Computed values

CaMg3O4 (space group Imm2) was studied in DFT (r2SCAN), where its κ_lat along the a axis at 300 K from the phonon Boltzmann equation in r2SCAN equals 16.24 W/(m K), its κ_ph(300 K) parallel to b from the Peierls–Boltzmann equation at the r²SCAN level equals 26.13 W/(m K), its c-axis κ_lat at 300 K from first-principles Boltzmann transport (r²SCAN) equals 13.67 W/(m K), its mean free path above which phonons carry half of the heat at 300 K (Boltzmann transport, r²SCAN) equals 50.6 nm, its average LTC at 300 K excluding isotope scattering, from r2SCAN Boltzmann transport calculations equals 18.97 W/(m K) and its four-phonon contribution to the total scattering rate of heat-carrying phonons at 300 K (r2SCAN) equals 9.32 %. BiInSe3 (space group R3m) was studied in ensemble Monte Carlo (on r2SCAN's valleys corrected by HSE06), where its percentage fall in electron velocity from its maximum on doubling the field equals 22 %, its maximum of the electron velocity–field curve equals 0.82 10⁷ cm/s, its field strength at which the electron drift velocity rises to 90% of its maximum equals 35 kV/cm, its MC-simulated electron mobility μ_n along the applied field equals 280 cm²/Vs, its field E_p at the maximum of the electron velocity-field characteristic equals 52 kV/cm and its ensemble-averaged electron energy at a field strength of 100 kV/cm equals 0.314 eV. ordered Hf0.125Zr0.875(110) surface (space group Immm) was studied in DFT (r2SCAN), where its vacuum work function equals 3.63 eV. The (100) face of BaCuO2(O2) (space group P-1) was studied in r2SCAN+U, where its surface energy equals 0.40 J m-2. Mg4TeSe2S (space group P-4m2) was studied in r2SCANh, where its calculated smallest direct gap equals 3.27 eV, its bandgap calculated with spin–orbit coupling (SOC) equals 3.03 eV, its density ρ equals 3.20 g/cm^3 and its formation energy ΔE_cp relative to the most competing phases equals 34 meV per atom. Within DFT (r2SCAN), kesterite Ag2ZnGeS4 (space group I-4) is found to have a total magnetic moment per atom of 0.00 μB/atom. Within r2SCAN+rVV10, HoNi5B2 (space group Immm) (remark: 4f levels left out) is found to have a calculated VBM–CBM gap of 0.00 eV. Experiment gives ZnAl2Se4 (I-4) a volume of 23.58 Å³/atom (diffraction). ZnAl2Se4 (space group I-4) was studied in r2SCAN+rVV10, where its mean atomic volume equals 23.8 A^3/atom. Within r2SCAN+rVV10, CuIn2AsTe2(100) surface (space group Imm2) is found to have a surface energy of 0.48 J m-2. Experimentally, Ba2V2O7 (P-1) has a static permittivity of 7 (ceramic, at microwave frequency). Ba2V2O7 (space group P-1) was studied in r2SCANh, where its low-frequency dielectric constant equals 10.0. Measurements on CaO (Fm-3m) find a mean surface energy of 1.31 J/m² (296 K, total surface energy, heat of solution). CsCl-type CaO(211) surface was studied in r2SCAN+rVV10 (remark: perhaps lowered by a distortion), where its surface energy equals 0.81 J m-2. wurtzite-derived MgGeN2 was studied in Boltzmann equation in r2SCAN, where its relative coherence contribution to the lattice thermal conductivity at 300 K (BTE, r2SCAN) equals 0.40 %, its max-to-min anisotropy ratio of the phonon thermal conductivity at 300 K from r²SCAN BTE calculations equals 1.08, its smallest principal value of the lattice thermal conductivity tensor at 300 K from the Boltzmann transport equation with r²SCAN equals 62.58 W/(m K), its mean relative spectral width of the phonon modes at 300 K from Boltzmann transport theory at the r²SCAN level equals 0.41 % and its average lattice thermal conductivity at 300 K from the Boltzmann transport equation with r2SCAN equals 65.40 W/(m K). Ti3IrO(130) surface (space group Cmcm) was studied in DFT (r2SCAN), where its surface energy equals 1.90 J m-2. Zn2Ge3O8 (space group P4332) was studied in G0W0 with spin-orbit coupling, where its calculated VBM–CBM gap equals 5.25 eV. Within DFT (r2SCAN), the (100) surface of Zn3Sn2O7 (space group Cmc21) is found to have a surface energy of 1.17 J m-2. Within rev-vdW-DF2, BeHCl (space group Cmc21) is found to have a mean atomic volume of 14.3 A^3/atom.